We ran HSE on neutral niobium on the molybdenum site (NbMo) (site 2 of 2) in a sheet of niobium molybdenum selenide (NbMo<sub>2</sub>Se<sub>6</sub>) (supercell of 27 atoms) (remark: doubtful: the moment doesn't fit the electron count, so bands are partly filled on this k-mesh) and found that its calculated widest DOS gap near the Fermi level E<sub>F</sub> is 0.809 eV, its calculated E<sub>LUMO</sub> − E<sub>HOMO</sub> is 0.000 eV, its total magnetization of the cell is 3.5 μB and its maximum atom-resolved spin moment is 0.425 μB.
We ran HSEsol on the neutral indium vacancy (VIn) (site 2 of 3) in ordered In<sub>0.75</sub>Ga<sub>0.25</sub>P (space group I2<sub>1</sub>2<sub>1</sub>2<sub>1</sub>) (supercell of 32 atoms) and found that its calculated widest DOS gap near the Fermi level E<sub>F</sub> is 1.183 eV and its calculated E<sub>LUMO</sub> − E<sub>HOMO</sub> is 0.000 eV. Experimentally, In0.75Ga0.25P (P63mc) has a band gap of 1.6 eV (nanostructure, 10 K, photoluminescence assigned to band-to-band emission).
We ran r2SCAN+D3(BJ) on a neutral P vacancy (next to 4 In) in In4AlP2As3 (space group Imm2) (30-atom cell) and found that its calculated widest DOS gap near the Fermi level E<sub>F</sub> is 0.660 eV and its calculated E<sub>LUMO</sub> − E<sub>HOMO</sub> is 0.000 eV.
When MgZn<sub>5</sub>S<sub>5</sub>Te (space group P3m1) is calculated with DD-r2SCANH, the calculated widest DOS gap near the Fermi level E<sub>F</sub> is 1.780 eV and the calculated E<sub>LUMO</sub> − E<sub>HOMO</sub> is 1.780 eV.
When the neutral oxygen vacancy (VO) in titanium ruthenium oxide (TiRuO<sub>3</sub>) (space group R-3) (supercell of 40 atoms) is calculated with GW (G0W0 from r2SCAN), the calculated widest DOS gap near the Fermi level E<sub>F</sub> is 1.024 eV and the calculated E<sub>LUMO</sub> − E<sub>HOMO</sub> is 1.024 eV.
When Cr substituting for Ge in Ga2GeO5 (space group Pnnm) (1 in 4) is calculated with HSE, the calculated widest DOS gap near the Fermi level E<sub>F</sub> is 4.026 eV, the calculated E<sub>LUMO</sub> − E<sub>HOMO</sub> is 4.026 eV, the total magnetization of the cell is 2 μB and the maximum atom-resolved spin moment is 1.958 μB.
When the neutral tin vacancy (VSn) in cesium tin bromide (CsSn<sub>2</sub>Br<sub>5</sub>) (space group Fmmm) (supercell of 32 atoms) is calculated with r2SCAN0 (remark: doubtful), the calculated widest DOS gap near the Fermi level E<sub>F</sub> is 2.623 eV. Measurements on undoped CsSn2Br5 (I4/mcm) find an optical gap of 3.3 eV (powder, diffuse reflectance).
We ran PBE0 on In<sub>3</sub>Ga<sub>2</sub>P<sub>4</sub>Sb (space group P1) and found that its calculated widest DOS gap near the Fermi level E<sub>F</sub> is 1.863 eV and its calculated E<sub>LUMO</sub> − E<sub>HOMO</sub> is 1.863 eV.
We ran BEEF-vdW on Na2In2GeSe6 (space group Cc) and found that its calculated widest DOS gap near the Fermi level E<sub>F</sub> is 1.595 eV and its calculated E<sub>LUMO</sub> − E<sub>HOMO</sub> is 1.595 eV. In experiments on it, the band gap is 2.47 eV (powder, UV-vis-NIR diffuse reflectance).
When a substitutional gold impurity at the silicon site (AuSi) in 2H-carborundum (space group P6<sub>3</sub>mc) (1 of 36 replaced) is calculated with DFT-LDA (remark: doubtful: the moment doesn't fit the electron count, so bands are partly filled on this k-mesh), the calculated widest DOS gap near the Fermi level E<sub>F</sub> is 1.301 eV and the calculated E<sub>LUMO</sub> − E<sub>HOMO</sub> is 0.000 eV. As measured, undoped SiC (2H, P63mc) has a band gap of 3.2 eV.
We ran TPSSh on a neutral oxygen self-interstitial (O<sub>i</sub>) in BaCrSeO<sub>6</sub> (space group C2) (supercell of 27 atoms) and found that its calculated widest DOS gap near the Fermi level E<sub>F</sub> is 1.769 eV, its calculated E<sub>LUMO</sub> − E<sub>HOMO</sub> is 1.769 eV, its total magnetization of the cell is 6 μB and its maximum atom-resolved spin moment is 2.002 μB.
We ran HSE on a substitutional strontium impurity at the magnesium site (SrMg) in chalcopyrite magnesium silicon diphosphide (space group I-42d) (1 of 10 replaced) and found that its calculated widest DOS gap near the Fermi level E<sub>F</sub> is 1.979 eV and its calculated E<sub>LUMO</sub> − E<sub>HOMO</sub> is 1.979 eV. Measurements on undoped MgSiP2 (chalcopyrite, I-42d) find a band gap of 2.03 eV (298 K, pseudodirect, E perpendicular to c, photoconductivity).
We ran r²SCAN on the neutral tin vacancy (Vac<sub>Sn</sub>) (next to 4 S and 2 Se) in VSn<sub>3</sub>S<sub>6</sub>Se<sub>2</sub> (space group Cm) (supercell of 24 atoms) and found that its calculated widest DOS gap near the Fermi level E<sub>F</sub> is 0.648 eV and its calculated E<sub>LUMO</sub> − E<sub>HOMO</sub> is 0.648 eV.
We ran r2SCANh on a substitutional antimony impurity at the tellurium site (SbTe) (10-fold site) in thallium lead telluride (Tl<sub>4</sub>PbTe<sub>3</sub>) (space group I4/mcm) (16.7% Sb-doped) and found that its calculated widest DOS gap near the Fermi level E<sub>F</sub> is 0.519 eV and its calculated E<sub>LUMO</sub> − E<sub>HOMO</sub> is 0.000 eV. Experimentally, undoped Tl4PbTe3 (tetragonal, I4/mcm) has a band gap of 0.19 eV (single crystal, ellipsometry / UV-vis diffuse reflectance).
When Sc(Mo) (site 2 of 4) in Mo4SSeTe6 (space group P1) (sublattice concentration 1/16) is calculated with DD-r2SCANH, the calculated widest DOS gap near the Fermi level E<sub>F</sub> is 0.232 eV, the calculated E<sub>LUMO</sub> − E<sub>HOMO</sub> is 0.232 eV, the total magnetization of the cell is 1 μB and the maximum atom-resolved spin moment is 0.462 μB.
We ran r²SCAN on a substitutional boron impurity at the aluminum site (BAl) (site 2 of 3) in ordered In<sub>0.5</sub>Al<sub>0.5</sub>N (space group Cm) (1 of 8 replaced) and found that its calculated widest DOS gap near the Fermi level E<sub>F</sub> is 1.496 eV and its calculated E<sub>LUMO</sub> − E<sub>HOMO</sub> is 1.496 eV. In the lab, In0.5Al0.5N (alloy, wurtzite, P63mc) shows an optical gap of 2.56 eV (film, sputtered on sapphire, degenerate n-type 10^20-10^21 cm-3, Burstein-Moss shifted).
We ran HSE on Zn substituting for B in InAl2BP4 (space group Amm2) (1 in 4) and found that its calculated widest DOS gap near the Fermi level E<sub>F</sub> is 1.440 eV and its calculated E<sub>LUMO</sub> − E<sub>HOMO</sub> is 0.000 eV.
When indium gallium aluminum antimonide (InGa<sub>2</sub>Al<sub>3</sub>Sb<sub>6</sub>) (space group Cm) is calculated with DD-PBE0, the calculated widest DOS gap near the Fermi level E<sub>F</sub> is 0.789 eV and the calculated E<sub>LUMO</sub> − E<sub>HOMO</sub> is 0.789 eV.
We ran r²SCAN on a neutral N vacancy in GaN (space group P42/mnm) (32-atom cell) and found that its calculated widest DOS gap near the Fermi level E<sub>F</sub> is 2.736 eV and its calculated E<sub>LUMO</sub> − E<sub>HOMO</sub> is 0.000 eV. Experiment gives undoped GaN (P63mc) a band gap of 3.42 eV (direct).
When LiSeAsS (space group Pm) is calculated with mBEEF, the calculated widest DOS gap near the Fermi level E<sub>F</sub> is 0.432 eV and the calculated E<sub>LUMO</sub> − E<sub>HOMO</sub> is 0.432 eV.
When a substitutional tellurium impurity at the iodine site (TeI) in a sheet of InPbClI<sub>2</sub> (25% Te-doped) is calculated with sX-LDA (remark: doubtful), the calculated widest DOS gap near the Fermi level E<sub>F</sub> is 0.637 eV, the total magnetization of the cell is 0.333 μB and the maximum atom-resolved spin moment is 0.104 μB.
We ran evGW@r2SCAN on the neutral tellurium vacancy (VTe) (next to 1 Mg, 2 Pb and 3 Sn) in magnesium lead tin telluride (MgPbSn<sub>2</sub>Te<sub>4</sub>) (space group P2/m) (supercell of 32 atoms) and found that its calculated widest DOS gap near the Fermi level E<sub>F</sub> is 0.298 eV and its calculated E<sub>LUMO</sub> − E<sub>HOMO</sub> is 0.298 eV.
We ran HSE on a substitutional palladium impurity at the boron site (PdB) in wurtzite boron monophosphide (space group P6<sub>3</sub>mc) (1 of 36 replaced) (remark: doubtful) and found that its calculated widest DOS gap near the Fermi level E<sub>F</sub> is 0.353 eV. When undoped BP (F-43m) is measured, the band gap is 2.0 eV (298 K).
When H substituting for O in Si2N2O (space group Cmc21) (1 in 12) is calculated with HSE12, the calculated widest DOS gap near the Fermi level E<sub>F</sub> is 3.471 eV, the calculated E<sub>LUMO</sub> − E<sub>HOMO</sub> is 2.391 eV, the total magnetization of the cell is 1 μB and the maximum atom-resolved spin moment is 0.203 μB.
When Rb substituting for K in KCaClBr2 (space group Cmcm) (1 in 6) is calculated with HSE, the calculated widest DOS gap near the Fermi level E<sub>F</sub> is 5.851 eV and the calculated E<sub>LUMO</sub> − E<sub>HOMO</sub> is 5.851 eV.
We ran HSE03 on InGaSSe (space group Pmn21) and found that its calculated widest DOS gap near the Fermi level E<sub>F</sub> is 1.709 eV and its calculated E<sub>LUMO</sub> − E<sub>HOMO</sub> is 1.709 eV.
We ran r2SCAN0 on SrP4 (space group P-1) and found that its calculated widest DOS gap near the Fermi level E<sub>F</sub> is 1.658 eV and its calculated E<sub>LUMO</sub> − E<sub>HOMO</sub> is 1.658 eV.
We ran HSE on the neutral selenium vacancy (VSe) (site 1 of 3) in CdSe (cadmium(II) selenide) (space group R3m) (supercell of 24 atoms) and found that its calculated widest DOS gap near the Fermi level E<sub>F</sub> is 1.923 eV and its calculated E<sub>LUMO</sub> − E<sub>HOMO</sub> is 1.923 eV. Experiment gives undoped CdSe (phase not stated) a band gap of 1.74 eV (direct, approximate).
We ran MVS on a substitutional antimony impurity at the phosphorus site (SbP) in wurtzite-derived Zn<sub>2</sub>PN<sub>3</sub> (25% Sb-doped) and found that its calculated widest DOS gap near the Fermi level E<sub>F</sub> is 2.533 eV and its calculated E<sub>LUMO</sub> − E<sub>HOMO</sub> is 2.533 eV. Measurements on undoped Zn2PN3 (Cmc21) find a band gap of 4.2 eV (powder, N K-edge X-ray emission and absorption spectroscopy).
When neutral Li_{i} in BeHgZn2Te4 (space group I-4) (simulation box of 32 atoms) is calculated with GGA-PBEsol, the calculated widest DOS gap near the Fermi level E<sub>F</sub> is 1.038 eV and the calculated E<sub>LUMO</sub> − E<sub>HOMO</sub> is 0.000 eV.
When Rb substituting for Cs in Cs2PdCl4 (space group P4/mmm) (12.5% Rb) is calculated with GGA-PBEsol, the calculated widest DOS gap near the Fermi level E<sub>F</sub> is 1.756 eV and the calculated E<sub>LUMO</sub> − E<sub>HOMO</sub> is 1.756 eV.
When a substitutional sulfur impurity at the oxygen site (SO) (site 3 of 3) in calcium lutetium oxide (Ca<sub>3</sub>Lu<sub>4</sub>O<sub>9</sub>) (space group R3) (3.7% S-doped) is calculated with DD-RSH-CAM+SOC, the calculated widest DOS gap near the Fermi level E<sub>F</sub> is 6.061 eV and the calculated E<sub>LUMO</sub> − E<sub>HOMO</sub> is 6.061 eV.